C4H4N8O2 (P21/c, No. 14) by r2SCAN+rVV10 -> volume 9.6 Å³/atom [expt.: volume = 10.03 Å³/atom (153 K, diffraction)]